First-principles data

compound; space group; system; theory; remark; result; observed
S2SeZn3; P31m, trigonal; -; DFT (r2SCAN); -; calculated band gap 2.4 eV; -
Al2BGaP4; Pmm2, orthorhombic; at a pressure of 4.5 GPa; PBEsol on HSE06 bands + SOC; doubtful; μn (directional avg., T = 300 K) 439.8 cm2/V·s; -
Ba2BrN2; C2/c, monoclinic; -; DFT (PBEsol); -; average volume per atom 24 Å³ per atom; -
Cr2Pt; Fd-3m, cubic; -; AM05; -; minimum optical phonon frequency ω_min at the Γ point (imaginary modes negative) 115.1 cm-1; -
MgScIrCu; F-43m; -; DFT (r2SCAN); -; "a-axis length 6.328 Å; ρ 8.519 g cm⁻³; average nearest-neighbour interatomic distance 2.740 Å"; -
AsLaMn; P4/nmm, tetragonal; -; DFT (LDA); -; "density of electronic states g(E) within roughly 0.2 eV on either side of the Fermi level 0.878 states/eV per atom; spin polarization near the Fermi level -35.43 %; largest local magnetic moment (spin contribution) 1.474 μB"; -
AgBiCaSr; F-43m, cubic; -; DFT (LDA); -; bulk modulus B0 44 GPa; -
AsBeK; P-6m2, hexagonal; -; QSGW; -; calculated min. direct gap 2.328 eV; -
STe3Zn4; I-42m, tetragonal; -; DFT (PBEsol); -; CBM effective mass 0.10 m₀; -
Ga2SeTe2; I4_1md, tetragonal; -; hybrid DFT (HSE06); -; calculated band gap 1.7 eV; Ga2SeTe2 (defect zincblende, vacancies without long-range order, F-43m): band gap 1.27 eV (optical transmission and reflectance)
IrRuW2; I4/mmm, tetragonal; -; DFT (r2SCAN); -; "phonon-limited basal-plane resistivity at 300 K 10.43 uOhm cm; c-axis electron-phonon resistivity at 300 K 14.59 uOhm cm; electron-phonon coupling constant λ 0.584; electronic mean free path at T = 300 K 6.282 nm"; -
CMgY3; Pm-3m, cubic; +1% [110] uniaxial strain; SevenNet-0 (machine-learned potential); -; "total energy per atom referenced to zero strain 0.536 meV atom⁻¹; longitudinal stress in uniaxial tension (+) or compression (−) 0.693 GPa"; -
γ-TiAl; P4/mmm; -3% uniaxial strain along [001]; DFT (r2SCAN); -; calculated band gap 0.0 eV; unstrained TiAl (phase not stated): band gap 0 eV (metallic, no gap)
Ca2Pd; I4/mmm; -; DFT (PBEsol); -; formation energy from the elements -0.5 eV/atom; -
AlInN2; I-42d, tetragonal; -1% [001] uniaxial strain; PBEsol on HSE06 bands + SOC; -; "μn (directional avg., T = 300 K) 687.4 cm2/V·s; electron mobility along the stress direction at 300 K 619.5 cm2/V·s; average μe perpendicular to the stress direction at T = 300 K 721.4 cm2/V·s; Tr(μh)/3 at T = 300 K 47.54 cm2/V·s; hole mobility along the stress direction at 300 K 69.09 cm2/V·s; μp (⊥ stress, avg., 300 K) 36.77 cm2/V·s"; -
MoRu2W; P4/mmm, tetragonal; -; SOGGA; -; minimum optical phonon frequency ω_min at the Γ point (imaginary modes negative) 127.4 cm-1; -
Cu2InPd2Sn; I4mm, tetragonal; -; hybrid DFT (HSE06); -; average volume per atom 17 Å³ per atom; -
Br3Ca3P; Pm-3m, cubic; under uniaxial strain of -1.5% in the [001] direction, other dimensions fixed; DFT (PBEsol); without LO-TO splitting; highest phonon wavenumber at q = 0 (without LO–TO splitting) 250 cm-1; -
SrO2; C2/c; -; DFT (PBEsol); -; average volume per atom 15 Å³ per atom; SrO2 (I4/mmm): volume 13.76 Å³/atom (diffraction)
TaWSe2Te2; P-6m2; -; r2SCAN+rVV10; -; density of electronic states g(E) within roughly 0.2 eV on either side of the Fermi level 0.649 states/eV per atom; -
KNa2P; Pmmn, orthorhombic; -; DFT (PBEsol); -; formation energy from the elements -0.3 eV/atom; -
Ca2PtP; Amm2; -; BEEF-vdW; -; formation energy from the elements -1.0 eV/atom; -
Cu2Ga2HfIr2Ti; P-4m2, tetragonal; -; SG4; -; average volume per atom 14 Å³ per atom; -
CuTaZn2; P4mm, tetragonal; -; hybrid DFT (HSE06); without LO-TO splitting; highest phonon wavenumber at q = 0 (without LO–TO splitting) 209 cm-1; -